Simulation summary

Q: What does HSE06 give for CuAl2-type NiTa2 ((100)-plane biaxial strain: +1%)?
A: The atomic volume is 15.6 Å³/atom.
When unstrained NiTa2 (I4/mcm) is measured, the volume is 15.69 Å³/atom (diffraction).

Task: estimate the r2SCAN result for ZnHg4Se2Te3 (Imm2) (+3% shear deformation between [001] and [010]).
Answer: average nearest-neighbour interatomic distance 2.704 Å, shortest Te–neighbor distance in the first coordination shell 2.649 Å and longest Te–neighbour distance in the first coordination sphere 2.837 Å

Q: What does r2SCAN give for TaZr2N3 (Immm) (in the Zr2VN3 lattice)?
A: The lowest q = 0 optical phonon frequency ν_opt (minus sign if imaginary) is 61.60 cm-1.

Q: What does PBEsol+SOC give for hexagonal InSc3 (P6_3/mmc)?
A: The computed bandgap energy is 0.00 eV.

Q: What does HSE06 give for CdLiKS2 (I-4m2)?
A: The ρ_calc is 3.130 g/cm^3, the average nearest-neighbour interatomic distance is 2.738 Å, the cell parameter a is 4.160 Å, the c-axis length is 13.65 Å and the average nearest-neighbor distance at the 4-coordinate Cd site is 2.539 Å.

Q: What does TPSS give for Zn6NbTi (P4/mmm)?
A: The heat of formation is -0.19 eV per atom.

Q: What does r2SCAN give for chalcopyrite copper indium diselenide?
A: The atomic volume is 24.6 Å³/atom.
Experimentally, it has a volume of 24.30 Å³/atom (293 K, diffraction).

Q: What does HSE06 give for CaMgAgY (F-43m) (+1.2% uniaxial strain along [110])?
A: The lowest q = 0 optical phonon frequency ν_opt (minus sign if imaginary) is 64.77 cm-1.